crystal; space group; case; theory; calculated smallest direct gap [eV]; experimental value
ordered Al0.75Ga0.25N; P63mc, no. 186; -; DFT (PBE); 3.391; Al0.75Ga0.25N (alloy, wurtzite, P63mc): band gap 5.25 eV (film, 300 K, deep-UV photoluminescence)
M-yttrium orthotantalate; -; -; HSE03; 5.555; optical gap 5.0 eV (single crystal, absorption edge from Tauc plots of polarized transmittance)
SnSi2O6; C222, no. 21; uniaxial [010] strain of +2%; HSE06@PBE; 5.115; -
SnNb2O6; R3; -; HSE06@PBE; 3.692; -
TiSn3S7Se; -; sheet; DFT (PBE); 0.527; -
β-InSe; P63/mmc; -; HSE06@PBE; 0.981; band gap 1.28 eV
ordered Zr0.5Ti0.5O2; Cmmm, no. 65; +1% equibiaxial strain in (001); r2SCANh; 3.493; unstrained Zr0.5Ti0.5O2 (alloy, Pbcn): band gap 3.65 eV (diffuse reflectance at room temperature)
ordered Sn0.5Si0.5O2; F-43m, no. 216; -; GW (G₀W₀@PBE); 5.830; -